{"compound": "Ni2CuAl3", "space_group": "P4mm", "system": "+2.4% uniaxial strain along [001], other dimensions held", "method": "DFT-PBE", "computed energy gap [eV]": 0.00}
{"compound": "KAuO2", "space_group": "P-3m1", "method": "MACE-MPA-0 (machine-learned potential)", "ΔH_f [eV atom⁻¹]": -0.51}
{"compound": "Mg3Zn4S3Se4", "space_group": "Imm2", "system": "-4.5% biaxial strain in the (001) plane", "method": "DFT-PBEsol", "computed energy gap [eV]": 1.75}
{"compound": "NbTi3Se8", "space_group": "P-4m2", "system": "at 1 GPa", "method": "PET-OMat-S (machine-learned potential)", "atomic volume [Å3/atom]": 21.5}
{"compound": "MgCd3", "space_group": "Pm-3m", "method": "DFT-PBEsol", "density of states within about 0.2 eV of the Fermi energy [states/eV per atom]": 0.366, "mean Fermi speed [10⁵ m/s]": 12.43, "arithmetic mean of the Voigt and Reuss shear moduli [GPa]": 12.30, "VRH Young's modulus [GPa]": 34.44, "elastic stiffness c11 [GPa]": 80.67, "elastic stiffness c12 [GPa]": 45.51, "experimental value": "MgCd3 (P63/mmc): shear modulus 11 GPa (Voigt average from measured stiffnesses)"}
{"compound": "ordered Cs0.5Rb0.5Cl", "space_group": "P4/mmm", "system": "biaxial ε_∥ = +2%, (001) plane", "method": "DFT-PBE", "out-of-plane strain ε_⊥ for the (001) orientation [%]": -0.535}
{"compound": "VFeS2F2", "space_group": "Pmm2", "method": "SCAN", "magnetic moment [Bohr magnetons per atom]": 0.74}
{"compound": "CdTe", "space_group": "P63/mmc", "system": "cell parameters taken from MnTe", "method": "RPBE", "mean Fermi speed [10⁵ m/s]": 4.495}
{"compound": "Na2S", "space_group": "P63/mmc", "system": "at 2 GPa", "method": "PBEsol+D3(BJ)", "effective mass of electrons [m_0]": 0.24}
{"compound": "InS", "space_group": "P-6m2", "method": "DFT-PBE", "computed energy gap [eV]": 0.75, "experimental value": "InS (Pnnm): band gap 1.9 eV (single crystal, 300 K, optical measurements)"}
{"compound": "MgGeN2", "space_group": "P3m1", "system": "biaxial ε_∥ = -0.75%, (0001) plane", "method": "PBE+D3(BJ)", "lowest optical-branch frequency at the BZ center (negative for an imaginary mode) [cm⁻¹]": 152.2}
{"compound": "spinel Hf3N4", "method": "PET-OMat-S (machine-learned potential)", "arithmetic mean of the Voigt and Reuss shear moduli [GPa]": 79.04, "VRH Young's modulus [GPa]": 210.6, "elastic stiffness c11 [GPa]": 278.0, "elastic stiffness c12 [GPa]": 175.5, "elastic stiffness c44 [GPa]": 105.7, "Poisson's ratio (Hill)": 0.333}
{"compound": "ordered ZnS0.5Se0.5", "space_group": "F-43m", "method": "hybrid DFT (HSE06)", "computed energy gap [eV]": 2.56}
{"compound": "2H-Si0.5Ge0.5", "method": "PW91", "v_L (polycrystal) [km/s]": 6.198, "v_t (polycrystal) [km/s]": 3.760, "Debye temperature from elastic constants [K]": 440.8}
{"compound": "WVO4", "space_group": "Cmmm", "system": "collinear AFM, moments changing sign from one (001) plane to the next", "method": "DFT-PBE", "mass per unit volume [g/cm^3]": 7.697, "mean nearest-neighbour (NN) spacing [angstrom]": 1.959}
{"compound": "ScGa2BN4", "space_group": "Cm", "system": "at 5 GPa", "method": "DFT-PBEsol", "computed min. direct gap [eV]": 2.272}
{"compound": "NbV3C2N2", "space_group": "Pmm2", "method": "PET-MAD-S 1.6 (machine-learned potential)", "remark": "without LO-TO splitting", "highest Γ-point phonon frequency [cm⁻¹]": 736}
{"compound": "CoNi3Si4", "space_group": "Pm", "system": "+1.5% biaxial strain in the (010) plane", "method": "DFT-PBEsol", "longest Co bond length in the first coordination shell [angstrom]": 2.353, "out-of-plane strain ε_⊥ for the (010) orientation [%]": -2.610}
{"compound": "MnSnBi", "space_group": "Fmmm", "method": "MACE-MPA-0 (machine-learned potential)", "atomic volume [Å3/atom]": 22.3}
{"compound": "HfS3", "system": "sheet, +0.8% biaxial strain in its plane", "method": "DFT-PBE", "VBM depth below vacuum [eV]": 6.15}
{"compound": "CaGeSn2O6", "space_group": "P4/mmm", "method": "DFT-PBE", "effective mass of electrons [m_0]": 0.26}
{"compound": "HfTiO4", "space_group": "Pmn21", "system": "+2.25% shear strain between [001] and [010]", "method": "DFT-PBE", "energy difference ΔE with respect to the unstrained lattice [meV atom⁻¹]": 0.512, "tangential stress [GPa]": 0.371}
{"compound": "Hf2TaNb2C5", "space_group": "C2/m", "method": "PET-OMat-S (machine-learned potential)", "bulk modulus [GPa]": 269}
{"compound": "Zr3C2", "space_group": "R3m", "method": "DFT (LDA)", "remark": "doubtful", "density of states within about 0.2 eV of the Fermi energy [states/eV per atom]": 0.382}
{"compound": "BiMnPtO5", "space_group": "P-1", "method": "PBE+U", "maximum atom-resolved spin moment [μB]": 3.920}
{"compound": "La2NiSiTe6", "space_group": "P4/mmm", "method": "PET-OMat-S (machine-learned potential)", "remark": "without LO-TO splitting", "highest Γ-point phonon frequency [cm⁻¹]": 249}
{"compound": "Al3B5N8", "space_group": "Amm2", "system": "at 4 GPa", "method": "r2SCAN+D3(BJ)", "longest B bond length in the first coordination shell [angstrom]": 1.511, "change in cell volume [%]": -9.123}
{"compound": "CuPt-ordered Ga0.5Al0.5As", "space_group": "R3m", "method": "MACE-MPA-0 (machine-learned potential)", "lowest optical-branch frequency at the BZ center (negative for an imaginary mode) [cm⁻¹]": 70.57}
{"compound": "SrPbTi2O6", "space_group": "P4/mmm", "method": "DFT (r2SCAN)", "remark": "doubtful", "effective mass of electrons [m_0]": 0.67}
{"compound": "Lu3CrO6", "space_group": "Cmc21", "method": "PBE+U", "maximum atom-resolved spin moment [μB]": 2.910}
{"compound": "Sr2ZrSnO6", "space_group": "P4/mmm", "method": "SevenNet-l3i5 (machine-learned potential)", "ΔH_f [eV atom⁻¹]": -2.70}
{"compound": "BaZrO2Cl2", "space_group": "P4mm", "method": "GLLB-SC", "effective mass of electrons [m_0]": 0.86}